Q: What does r2SCAN+SOC give for HfZrSn [No. 107]?
A: The near-Fermi-level density of states (DOS, window half-width ≈ 0.2 eV) is 0.502 states/eV per atom and the ⟨vF⟩ is 3.088 10⁵ m/s.

Q: What does MACE-MPA-0 (machine-learned potential) give for Ag2CdPbS2Se2 [No. 42] (shear strain of +1.2% between the [100] and [010] directions)?
A: The minimum optical phonon frequency ω_min at the Γ point (imaginary modes negative) is 32.52 cm-1.

Task: estimate the WC result for SrLaAgSn [F-43m].
Answer: computed energy band gap 0.0 eV

Task: estimate the AM05 result for MgLaSn [No. 139] (remark: doubtful: the average over energy may be far from the value at the Fermi level itself, and can even change the other way).
Answer: near-Fermi-level density of states (DOS, window half-width ≈ 0.2 eV) 0.523 states/eV per atom

Q: What does r2SCAN+D3(BJ) give for Ba2AuP [No. 166]?
A: The computed lowest direct band-gap energy E_dir is 0.863 eV.

Task: estimate the r2SCAN result for ordered Hf0.5Ti0.5PdW [No. 44].
Answer: near-Fermi-level density of states (DOS, window half-width ≈ 0.2 eV) 0.951 states/eV per atom

Task: estimate the N12 result for PbSnSSe [No. 160] (at a pressure of 2 GPa).
Answer: minimum optical phonon frequency ω_min at the Γ point (imaginary modes negative) 10.11 cm-1

Task: estimate the r2SCAN result for TaNb2Hg6In3 [Cmmm] (on the lattice of TaNb2Au6In3).
Answer: computed energy band gap 0.0 eV

Q: What does LDA give for ScAu4 [I4/m] (+1.6% uniaxial strain along [110])?
A: The near-Fermi-level density of states (DOS, window half-width ≈ 0.2 eV) is 0.287 states/eV per atom.

Q: What does PBEsol give for HfTi2O6 [No. 8]?
A: The ΔHf is -3.2 eV/atom.

Task: estimate the HSE06 result for LaPt4Al3 [R-3m].
Answer: minimum optical phonon frequency ω_min at the Γ point (imaginary modes negative) 68.04 cm-1

Task: estimate the HSE06 result for MgZrAuPd [F-43m].
Answer: C44 37.05 GPa, ν_VRH 0.383, longitudinal sound speed in the polycrystalline material 4.186 km/s, polycrystalline shear wave velocity 1.820 km/s and elastic Debye temperature θD 233.4 K

Task: estimate the LAK result for ordered Sc2S0.5Se0.5Te2 [No. 6].
Answer: hole effective mass mh* harmonically averaged over directions 0.323 m0

Q: What does rVV10 give for NiNbTe [No. 156] (lattice parameters set to NiSbTe values)?
A: The minimum optical phonon frequency ω_min at the Γ point (imaginary modes negative) is 109.3 cm-1.

Task: estimate the r2SCAN+D3(BJ) result for ordered Sn0.25Ge0.75S2 [No. 12].
Answer: minimum optical phonon frequency ω_min at the Γ point (imaginary modes negative) 28.94 cm-1

Q: What does HSE06 give for Mo3Ni [Pm-3n] (on the lattice of Ta3Ni)?
A: The computed energy band gap is 0.0 eV.

Q: What does r2SCAN give for KCdP [P4/nmm]?
A: The cell volume per atom is 26 Å^3/atom.

Q: What does r2SCAN give for zinc blende GaN [No. 216] (+0.75% [111] uniaxial strain)?
A: The cell volume per atom is 11 Å^3/atom.
Experimentally, unstrained GaN (P63mc) has a volume of 11.52 Å³/atom (diffraction).

Task: estimate the mBEEF result for BaCaLa2Ir [No. 123].
Answer: ΔHf -0.3 eV/atom

Q: What does r2SCAN give for zinc blende AlP?
A: The cell volume per atom is 20 Å^3/atom.

Q: What does rVV10 give for CaInSCl [No. 160]?
A: The cell volume per atom is 28 Å^3/atom.

Q: What does SevenNet-l3i5 (machine-learned potential) give for HfNbZnC [No. 164]?
A: The ΔHf is -0.5 eV/atom.

Task: estimate the optB86b-vdW result for Cd3Hg2S5 [R3m] (remark: doubtful: the gap is so narrow that the bands may be crossed or inverted).
Answer: computed energy band gap 0.1 eV

Task: estimate the r2SCAN result for Ba2LaTaO6 [No. 148] ((10-10) biaxial strain, ε = -2.4%).
Answer: strain energy Es 9.828 meV/atom and average in-plane normal stress (+ tensile, − compressive) -4.487 GPa

Task: estimate the HSE03 result for BaLuO6Br [No. 149] (at a pressure of 3 GPa).
Answer: computed energy band gap 2.8 eV

Task: estimate the PBEsol+DMFT result for VSi [No. 198] (lattice parameters set to WSi values).
Answer: maximum dynamically screened moment of a d shell in the paramagnetic state 0.203 Bohr magnetons, instantaneous d-shell moment (maximum over sites) 1.913 Bohr magnetons and quasiparticle mass enhancement 1.297

Q: What does r2SCAN give for ordered KInSi1.5Ge0.5O6 [No. 1]?
A: The electron effective mass is 0.42 m0.

Q: What does r2SCAN give for Co2Si2Ge [No. 164]?
A: The ΔHf is -0.2 eV/atom.

Task: estimate the r2SCAN result for Pd2NiAl3 [P4/mmm].
Answer: lattice constant a 2.971 Å, c-axis length 9.110 Å, calculated density 7.280 g/cm3 and average nearest-neighbor distance 2.571 Å

Task: estimate the HSE06 result for CaMg2Pt3 [No. 123].
Answer: near-Fermi-level density of states (DOS, window half-width ≈ 0.2 eV) 0.245 states/eV per atom

Q: What does MACE-MPA-0 (machine-learned potential) give for Hf3Ru2Cu [No. 123]?
A: The cell volume per atom is 17 Å^3/atom.

Task: estimate the PET-OMat-S+D3(BJ) (machine-learned potential) result for ordered Sr0.5Ca0.5I0.25Br1.75 [No. 8].
Answer: cell volume per atom 36 Å^3/atom